First-principles data

r2SCAN+rVV10 gives Sn5W8O22 [P63/m] (without spin polarization) a volume per atom of 13.5 Å^3/atom. DFT-r2SCAN predicts that MgGa2O2 [I41/amd] has a volume per atom of 14.1 Å^3/atom. DFT-r2SCAN predicts that Sc2ZrCu [Cmcm] has a volume per atom of 20.7 Å^3/atom. DFT-r2SCAN gives monoclinic GaTe [C2/m] a volume per atom of 32.1 Å^3/atom. In experiments on GaTe (C2/m), the volume is 29.94 Å³/atom (diffraction). DFT-r2SCAN predicts that BaHf5Sn3 [Immm] has a volume per atom of 25.2 Å^3/atom. r2SCAN+rVV10 predicts that ScAsS3 [P-1] (without spin polarization) has a volume per atom of 23.0 Å^3/atom. r2SCAN+rVV10 predicts that HgZn4Se5 [I-4] has a volume per atom of 23.6 Å^3/atom. DFT-r2SCAN gives Ti2TaC [P21/m] a volume per atom of 14.4 Å^3/atom. DFT-r2SCAN gives TiWN3 [P2/m] a volume per atom of 9.9 Å^3/atom. DFT-r2SCAN predicts that NbWCo2 [R3m] has a volume per atom of 13.5 Å^3/atom. r2SCAN+rVV10 gives Y2MnTe4 [R-3m] a volume per atom of 31.6 Å^3/atom. r2SCAN+rVV10 predicts that Pt2GaSe5F [Cm] has a volume per atom of 20.6 Å^3/atom. DFT-r2SCAN gives BeWO4 [I41/amd] a volume per atom of 9.0 Å^3/atom. DFT-r2SCAN gives GaTcO4 [I41md] a volume per atom of 10.4 Å^3/atom. DFT-r2SCAN predicts that Sc2CrMoN5 [P2/m] has a volume per atom of 10.3 Å^3/atom. DFT-r2SCAN gives CaRuInGe2 [P21/m] a volume per atom of 20.8 Å^3/atom.